DFT results

r2SCAN+U+rVV10 predicts that RbMnCl<sub>3</sub> (space group Pnma, No. 62) has a volume per atom of 25.5 Å³/atom.
r2SCANh gives cotunnite-type TiO2 (space group Pnma) a volume per atom of 8.5 Å³/atom. As measured, TiO2 (P42/mnm) has a volume of 10.41 Å³/atom (diffraction).
r2SCAN gives Ta<sub>3</sub>ReNi<sub>2</sub>Si<sub>3</sub> (space group Amm2, No. 38) a volume per atom of 13.9 Å³/atom.
r2SCAN gives HfFe<sub>6</sub>Ga<sub>6</sub> (space group Immm, No. 71) a volume per atom of 13.8 Å³/atom.
r2SCAN predicts that BaTi2As2O (space group P4/mmm) has a volume per atom of 20.2 Å³/atom.
r2SCAN gives PaUTi (space group P-6m2, No. 187) a volume per atom of 20.2 Å³/atom.
r2SCAN gives pyrochlore Gd<sub>2</sub>Zr<sub>2</sub>O<sub>7</sub> a volume per atom of 13.4 Å³/atom.
r2SCAN+rVV10 predicts that MnRe<sub>2</sub>O<sub>8</sub> (space group P-3m1, No. 164) has a volume per atom of 15.8 Å³/atom.